Simulation summary

| formula | space group | system | theory | remark | result | measured |
|---|---|---|---|---|---|---|
| Ga2SeTe2 | Imm2 | - | PBEsol | - | ΔHf -0.35 eV per atom | - |
| RuNiPtIn | #216 | - | r2SCAN | - | D(E) averaged from about 0.2 eV below to about 0.2 eV above EF 0.589 states/eV per atom; mean Fermi velocity ⟨vF⟩ 3.900 10⁵ m/s; spin polarisation near the Fermi level -28.62 %; highest spin moment of any atom 1.490 Bohr magnetons | - |
| TaRhNi4 | #216 | - | HSE06 | - | isotropic Poisson ratio (VRH) 0.309; longitudinal sound speed in the polycrystalline material 5.793 km s⁻¹; polycrystalline transverse sound velocity 3.045 km s⁻¹; θD from elastic constants 444.7 K | - |
| C26H8Br2F14N2O4 | #2 | - | HSE06+D3(BJ) | doubtful | hole eff. mass (directional harmonic avg.) 5.375 m₀ | - |
| LiLa2FeO6 | #148 | - | HSE06 | not the ground state | theoretical band-gap energy 2.66 eV | - |
| Hf2FeSi | #38 | - | r2SCAN | doubtful: the cells may be in different spin or electronic states, so their differences needn't come from the stated change | volume per atom 16.6 Å^3/atom | - |
| Ni9GeSb2 | #123 | -2% uniaxial strain along [001] | MVS | - | D(E) averaged from about 0.4 eV below to about 0.4 eV above EF 0.650 states/eV per atom | - |
| CoAu7 | #139 | - | EAM (force field) | not the ground state | wavenumber of the lowest-lying optical phonon at the Brillouin zone centre (negative if imaginary) 58.95 cm-1 | - |
| Sc2Rh4ZnSn | R-3m | - | r2SCAN | - | D(E) averaged from about 0.2 eV below to about 0.2 eV above EF 0.176 states/eV per atom; G_VRH 82.59 GPa; Hill Young's modulus EH 213.6 GPa; stiffness matrix element C11 289.4 GPa; stiffness matrix element C12 117.3 GPa; stiffness matrix element C13 110.8 GPa | - |
| Ba3SnTe3S | #8 | - | HSE06 | - | theoretical minimum direct band gap 1.924 eV | - |
| cubic perovskite BaMoO3 | #221 | - | TM | - | D(E) averaged from about 0.2 eV below to about 0.2 eV above EF 0.392 states/eV per atom | - |
| hcp Fe | P63/mmc | +1% uniaxial strain along [1-100] | HSE06 | - | volume per atom 9.6 Å^3/atom | unstrained Fe (Im-3m): volume 11.77 Å³/atom (300 K, diffraction) |
| K2H4FeS2O10 | #2 | - | HSE06 | - | theoretical band-gap energy 4.30 eV | - |
| ordered AlP0.5As0.5 | #31 | -2.4% uniaxial strain along [010] | OFR2 | - | conduction-band effective mass 0.34 m₀ | - |
| HfFe6Ge6-type LuMn6Sn6 | - | - | PBE | - | ΔHf -0.11 eV per atom | - |
| MnFeCoNi5 | #38 | - | r2SCAN | - | volume per atom 11.0 Å^3/atom | - |
| Cs2UO4 | #65 | - | r2SCAN+D4 | doubtful | conduction-band effective mass 6.44 m₀ | - |
| MgTiF6 | #148 | - | HISS | - | theoretical minimum direct band gap 8.038 eV; isotropic Poisson ratio (VRH) 0.148; longitudinal sound speed in the polycrystalline material 5.938 km s⁻¹; polycrystalline transverse sound velocity 3.816 km s⁻¹; θD from elastic constants 516.4 K | - |
| Rb2In2PbSn | #99 | - | r2SCAN | - | a 4.961 Å; c 8.961 Å; density 5.470 g cm⁻³; average nearest-neighbor distance ⟨dNN⟩ 3.282 Å | - |
| MgZnO2 | P3m1 | +3% uniaxial strain along [11-20] | rigid-ion Morse (force field) | - | volume per atom 11.9 Å^3/atom | - |
| MgCdPbSnTe4 | P2/m | - | r2SCAN | - | ΔHf -0.51 eV per atom | - |
| VS3 | Cmcm | on the lattice of NbS3 | PBEsol+DMFT | - | largest persistent d-electron local moment in the paramagnet 0.990 Bohr magnetons; max. instantaneous d moment 1.908 Bohr magnetons; ratio of the quasiparticle effective mass to the band mass 3.410 | - |
| LaSH | #187 | at 6 GPa | HSE06 | - | conduction-band effective mass 0.33 m₀ | - |
| Cu2SnSiF12 | #2 | - | PBEsol+DMFT | - | theoretical band-gap energy 6.14 eV | - |